formula & space group & case & method & remark & result & experimental value \\
\hline
HfW$_2$CrN$_2$ & P4mm & - & rSCAN & doubtful: it includes the strain energy of another functional's geometry & enthalpy of formation -0.7 eV atom⁻¹ & - \\
Mo3S4Se2 & - & sheet & DFT-HSE06 & - & computed E$_g$ (direct) 2.071 eV & - \\
chalcopyrite CuGaSe$_2$ & - & at 4 GPa & DFT-HSE06 & - & computed energy gap 1.5 eV & CuGaSe2 (I-42d) at ambient pressure: band gap = 1.6 eV \\
Al$_3$N$_2$P & P3m1 & - & DFT-PBEsol & - & average volume per atom 13 Å³/atom & - \\
GeBi$_2$Te$_4$ & I$\bar{4}$m2 & - & DFT (LDA) & doubtful: it includes the strain energy of another functional's geometry & enthalpy of formation 0.0 eV atom⁻¹ & GeBi2Te4 (R-3m): formation enthalpy = -114 kJ/mol \\
AlBP2 & P-6m2 & - & r²SCAN+rVV10 & - & average volume per atom 21 Å³/atom & - \\
RhPd$_6$Ni$_2$Cu$_{19}$ & P4mm & - & DFT-PBE & - & maximum spin magnetic moment on a single atom 0.580 μB & - \\
MnTe & Cmcm & +2.4% uniaxial strain along [010] & DFT-PBE & - & density of electronic states g(E) within roughly 0.4 eV on either side of the Fermi level 0.533 states/eV per atom; maximum spin magnetic moment on a single atom 4.151 μB & unstrained MnTe (NiAs type, P63/mmc): ordered moment = 5 μB (for Mn) \\
Sn$_5$MgO$_6$ & P4mm & +2.25% biaxial strain in the (001) plane & rev-vdW-DF2 & - & computed energy gap 1.0 eV & - \\
MnCl$_2$ & R$\bar{3}$m & on the lattice of CoCl2 & DFT (LDA) & without LO-TO splitting & top zone-centre optical mode 311 cm^-1 & unstrained MnCl2 (R-3m): highest zone-centre phonon = 234.5 cm⁻¹ (298 K, A1g mode, Raman) \\
hieratite (K$_2$SiF$_6$) & - & -1.5% uniaxial strain along [111] & DFT-PBEsol & - & average volume per atom 15 Å³/atom & unstrained K2SiF6 (Fm-3m): volume = 14.99 Å³/atom (diffraction) \\
La$_2$ScAlO$_6$ & P4/mmm & - & MACE-MPA-0 (machine-learned potential) & without LO-TO splitting & top zone-centre optical mode 711 cm^-1 & - \\
As$_2$Se$_3$ & - & two-dimensional (2D) nanosheet & DFT-PBEsol & - & lowest q = 0 optical phonon frequency ν$_{opt}$ (minus sign if imaginary) 22.52 cm^-1 & - \\
H$_4$NBr phase IV & - & - & PET-OMat-S (machine-learned potential) & - & Voigt–Reuss–Hill shear modulus 9.55 GPa; Young's modulus (Voigt–Reuss–Hill average) 25.40 GPa; elastic stiffness constant C$_{11}$ 40.07 GPa; elastic stiffness constant C$_{12}$ 17.20 GPa; elastic stiffness constant C$_{44}$ 8.47 GPa; isotropic Poisson ratio (VRH) 0.330 & - \\
Ta$_4$CoP & P4/mcc & - & DFT-PBE & - & average volume per atom 16 Å³/atom & - \\
InScNAs & P3m1 & - & DFT-PBE & without LO-TO splitting & top zone-centre optical mode 453 cm^-1 & - \\
Cd$_2$ZnS$_3$ & P3m1 & - & DFT-PBEsol & - & crystal density 4.673 g/cc; mean NN distance 2.421 Å; length of lattice vector a 4.000 Å; lattice parameter c 9.909 Å; average of the 4 shortest interatomic distances from the S site 2.461 Å & - \\
GeSi$_2$O$_6$ & C222 & -0.75% uniaxial strain along [001] & rigid-ion Morse (force field) & - & strain energy per atom 0.228 meV atom⁻¹; longitudinal stress in uniaxial tension (+) or compression (−) -0.638 GPa & - \\
PdCu$_4$Al$_4$Sn & Cm & +1% biaxial strain in the (001) plane & DFT-PBEsol & - & length of lattice vector a 12.45 Å; unit-cell parameter b 4.199 Å; lattice parameter c 6.992 Å; crystal density 6.516 g/cc; mean NN distance 2.493 Å; minimum distance from Al to its nearest neighbors 2.402 Å & - \\
NaCd & Pmmn & +2.4% uniaxial strain along [100] & MACE-MPA-0 (machine-learned potential) & doubtful: it relaxed to a cell whose proportions differ from the given one's by over 8% & average volume per atom 27 Å³/atom & - \\
Ti2SiN & R-3m & +0.75% biaxial strain in the (11-20) plane & PET-OMat-S (machine-learned potential) & - & strain energy per atom 1.071 meV atom⁻¹; mean in-plane stress (negative in compression) 1.816 GPa & - \\
TaW & R-3m & - & DFT-PBEsol & - & density of electronic states g(E) within roughly 0.4 eV on either side of the Fermi level 0.727 states/eV per atom & - \\
K$_3$LaI$_6$ & Fm$\bar{3}$m & - & DFT-PBEsol & without LO-TO splitting & top zone-centre optical mode 153 cm^-1 & - \\
TlBi & Pm$\bar{3}$m & at 1 GPa & DFT-r2SCAN & - & density of electronic states g(E) within roughly 0.2 eV on either side of the Fermi level 0.547 states/eV per atom; mean Fermi velocity ⟨v$_F$⟩ 11.73 10⁵ m/s & - \\
IrO2 & P42/mnm & -1% uniaxial strain along [001] & DFT-PBE & - & average volume per atom 11 Å³/atom & unstrained IrO2 (P42/mnm): volume = 10.68 Å³/atom (diffraction) \\
Zr$_2$NiAuIn & Cmmm & - & AM05 & - & computed energy gap 0.0 eV & - \\
LaPtGe & I4$_1$md & - & DFT-r2SCAN & - & average volume per atom 23 Å³/atom & - \\
NbWS$_2$Se$_2$ & P$\bar{6}$m2 & - & vdW-DF-cx & - & density of electronic states g(E) within roughly 0.2 eV on either side of the Fermi level 0.475 states/eV per atom & - \\
TiSe$_2$ & - & two-dimensional (2D) nanosheet, +0.5% biaxial strain in its plane & DFT-PBEsol & - & density of electronic states g(E) within roughly 0.2 eV on either side of the Fermi level 0.298 states/eV per atom; strain energy per atom 0.386 meV atom⁻¹; mean in-plane 2D stress (positive = tensile) 0.352 N/m & - \\
Ga$_2$NP & P$\bar{6}$m2 & - & SCAN & doubtful & density of electronic states g(E) within roughly 0.2 eV on either side of the Fermi level 0.042 states/eV per atom & - \\
CrTiCN & Cm & -2.4% biaxial strain in the (001) plane & MACE-MPA-0 (machine-learned potential) & - & average volume per atom 9 Å³/atom & - \\
BaB$_2$ZrO$_6$ & R$\bar{3}$ & - & DFT-PBEsol & - & average volume per atom 13 Å³/atom & BaB2ZrO6 (R3c): volume = 13.07 Å³/atom (diffraction) \\